First-principles data

We ran DFT (PBE) on LaAgV2O6 (P4/mmm) and found that its net magnetization is 0.2 μB per atom.
We ran WC on Ni3Pt2Mn (P4/mmm) and found that its net magnetization is 1.0 μB per atom.
We ran DFT (PBEsol) on Fe$_{3}$Co$_{4}$Ni$_{5}$ (Pmm2) (+3.6% shear strain between [001] and [010]) and found that its net magnetization is 1.4 μB per atom.
When Co$_{2}$NiCu (R3m) (+2.4% biaxial strain in the (10-10) plane, other dimensions held) is calculated with DFT (PBEsol), the net magnetization is 0.9 μB per atom.
When L10 NiFe is calculated with DFT (PBE), the net magnetization is 1.6 μB per atom. When Fe0.5Ni0.5 (alloy, Fm-3m) is measured, the saturation moment per atom is 1.65 μB (magnetisation).
We ran DFT (r2SCAN) on FeCoSn$_{2}$ (P6/mmm) and found that its net magnetization is 0.5 μB per atom.
When TaMnH (Amm2) is calculated with DFT (PBEsol), the net magnetization is 0.5 μB per atom.
When VZr$_{2}$CN$_{2}$ (Immm) is calculated with DFT (PBEsol), the net magnetization is 0.0 μB per atom.
We ran AM05 on B2 CoFe (Pm-3m) and found that its net magnetization is 2.2 μB per atom. Experiment gives it a saturation moment per atom of 2.42 μB (ordered alloy).
When CdZnMn4O8 (F222) (+3% biaxial strain in the (001) plane, other dimensions held) is calculated with LDA+U, the net magnetization is 0.0 μB per atom.
When Co$_{2}$Pt$_{2}$PdNi (C2/m) (+1% biaxial strain in the (001) plane, other dimensions held) is calculated with WC, the net magnetization is 0.9 μB per atom.
When SrNi$_{2}$Ge$_{2}$O$_{7}$ (Cmcm) is calculated with DFT (r2SCAN), the net magnetization is 0.0 μB per atom.
We ran DFT (PBE) on WVS2Se2 (P-6m2, no. 187) and found that its net magnetization is 0.1 μB per atom.
We ran DFT (r2SCAN) on CsVI3 (P63/mmc) (spins ferromagnetic) and found that its net magnetization is 0.6 μB per atom.
We ran DFT (LDA) on Cr$_{2}$Te$_{3}$ (R-3) (+1% biaxial strain in the (11-20) plane) and found that its net magnetization is 1.2 μB per atom. Experiment gives unstrained CrTe1.5 (alloy, P-31c) a saturation moment per atom of 0.72 μB (5 K, magnetisation isotherm).
When Sr$_{2}$ZrRuO$_{6}$ (I4/m) (+1.6% uniaxial strain along [001]) is calculated with optB88-vdW, the net magnetization is 0.2 μB per atom.
We ran DFT (r2SCAN) on Li$_{4}$AuNiO$_{5}$ (Cmcm) and found that its net magnetization is 0.0 μB per atom.
We ran DFT (PBE) on Fe13Co3 (P4/mmm) and found that its net magnetization is 2.4 μB per atom.
We ran DFT (LDA) on CoIr$_{3}$Ni$_{2}$Si$_{3}$ (P3m1) and found that its net magnetization is 0.1 μB per atom.
When a 2D form of HfVS$_{4}$ (+2% biaxial strain in its plane) is calculated with DFT (PBEsol), the net magnetization is 0.2 μB per atom.
We ran DFT (LDA) on Fe2CoAl (P4/mmm) and found that its net magnetization is 1.3 μB per atom.
When VNbO$_{4}$ (Pc) (-1.6% biaxial strain in the (001) plane) is calculated with DFT (PBEsol), the net magnetization is 0.3 μB per atom.
We ran r²SCAN+rVV10 on MoVS2Se2 (P3m1) (+2.4% biaxial strain in the (0001) plane) and found that its net magnetization is 0.2 μB per atom.
We ran PBE+U on Li2MnOF3 (C2/m) and found that its net magnetization is 0.6 μB per atom.
When VNi4Ga (P63mc) is calculated with DFT (PBE), the net magnetization is 0.3 μB per atom.
When ordered FeSn$_{0.25}$Ge$_{1.75}$ (Amm2) (+2% biaxial strain in the (100) plane) is calculated with DFT (PBEsol), the net magnetization is 0.4 μB per atom.
We ran DFT (PBEsol) on ScBi2FeO6 (R3) (+2.4% biaxial strain in the (0001) plane) and found that its net magnetization is 0.5 μB per atom.
When TiCo$_{2}$Ta (P4/mmm) is calculated with DFT (LDA), the net magnetization is 0.0 μB per atom.
We ran DFT (r2SCAN) on CoAgCu (P3m1) and found that its net magnetization is 0.0 μB per atom.
When CoCu (P6$_{3}$/mmc) is calculated with DFT (PBEsol), the net magnetization is 0.8 μB per atom.
When ZrCo3Si4 (Pmm2) (on the lattice of ZrTi3Si4) is calculated with DFT (PBE), the net magnetization is 0.2 μB per atom.
We ran DFT (LDA) on Mn$_{2}$PtNi$_{5}$ (P4/mmm) and found that its net magnetization is 1.0 μB per atom.